Computed values

hexagonal Hf3Mg2O8 (P63mc, No. 186) | mBJ | computed width of the largest electronic gap close to EF: 6.068 eV | computed E_LUMO − E_HOMO: 6.068 eV
zinc-blende SnC (F-43m), B substituting for Sn, 12.5% B | HSEsol | computed width of the largest electronic gap close to EF: 1.180 eV | computed E_LUMO − E_HOMO: 0.000 eV
Ti8CN3 (Cmmm), (100) surface, 10.4 Å film | DFT-r2SCAN | DOS near EF (about ±0.2 eV): 0.789 states/eV per atom
monoclinic FeGa7Se8 (Cm, No. 8), middle pair | PBE+D3(BJ) | minimum Fe–Fe separation: 3.779 Å
trigonal Mo2S2SeTe (P3m1, No. 156), neutral antisite tellurium on the molybdenum sublattice (Te_Mo) (next to 6 S), 24-atom cell, from the pure elements | DFT-r2SCAN (remark: doubtful: it includes the strain energy of another functional's geometry) | formation enthalpy: 5.95 eV
MoO3-II | HSE06@PBE | computed E_gap: 3.35 eV; vs experiment: MoO3 (Pnma): band gap = 2.8 eV (powder, diffuse reflectance)
monoclinic ReNbSi4 (C2/m, No. 12) | DFT-PBEsol (remark: doubtful: it includes the strain energy of another functional's geometry) | formation energy per atom: -0.54 eV per atom
rhombohedral GeSb2STe3 (R3m, No. 160), neutral sulfur monovacancy (V_S), 28-atom cell, from the pure elements | DFT (LDA) | formation enthalpy: 1.43 eV